| formula | symmetry | system | theory | remark | result | expt. |
|---|---|---|---|---|---|---|
| tetragonal AlIn₂AsSb₂ | I4̄m2, #119 | - | PBEsol | - | a-axis length 4.423 angstrom; cell parameter along the c axis 18.79 angstrom; volumetric mass density 5.195 g/cm³; mean distance to the closest neighbouring atom 2.669 angstrom | - |
| tetragonal Fe₄LuC₄ | P4₂/n, #86 | - | PBE | - | largest single-site spin moment (m_max) 0.000 Bohr magnetons | - |
| PtNiSi | F-43m | - | SevenNet-0 (machine-learned potential) | - | Hill-averaged shear modulus GH 27.56 GPa; Hill Young's modulus EH 78.73 GPa; elastic modulus C11 212.1 GPa; elastic modulus C12 169.4 GPa; elastic modulus C44 32.68 GPa; Poisson's ratio (Hill) 0.428 | - |
| α′-FeCo | - | at 3 GPa | LDA | - | volume per atom 10.4 Å^3/atom | FeCo (Pm-3m) at ambient pressure: volume = 11.66 Å³/atom (diffraction) |
| tetragonal Cu₂NiAg | P4mm, #99 | on the lattice of CoNiCu2 | PBEsol | - | ρ0λ along c 8.565 10⁻¹⁶ Ω m² | - |
| MgSiNSb | P3m1 | +2% uniaxial strain along [0001] | RPBE | - | lowest zone-centre optic mode frequency (negative when imaginary) 116.3 cm-1 | - |
| ScLaBiFeO6 | R3 | - | r2SCAN | not the ground state | a-axis length 5.682 angstrom; cell parameter along the c axis 13.88 angstrom; volumetric mass density 6.994 g/cm³; mean distance to the closest neighbouring atom 2.084 angstrom; shortest Sc–neighbor distance in the first coordination shell 2.078 angstrom; longest center-to-vertex distance in the Sc coordination polyhedron 2.114 angstrom | - |
| orthorhombic PbRbI₂Br | Pmmm, #47 | - | PBEsol | - | harmonic average of the effective mass of holes over crystal directions 0.403 mₑ | - |
| Ge3Si5 | Cm | +0.75% uniaxial strain along [100] | PBEsol | without LO-TO splitting | highest phonon wavenumber at q = 0 (without LO–TO splitting) 486 cm-1 | - |
| B2NP | R3m | +1% biaxial strain in the (0001) plane | PET-MAD-S 1.6 (machine-learned potential) | without LO-TO splitting | highest phonon wavenumber at q = 0 (without LO–TO splitting) 1008 cm-1 | - |
| GaAl3N4 | P-43m | -1% biaxial strain in the (001) plane | PBEsol | without LO-TO splitting | highest phonon wavenumber at q = 0 (without LO–TO splitting) 714 cm-1 | - |
| cubic double perovskite TaBiBa₂O₆ | - | -2% uniaxial strain along [001] | PBEsol | - | computed Eg (direct) 2.520 eV | TaBiBa2O6 (R-3): band gap = 3.2 eV (film, 40 nm, optical absorption) |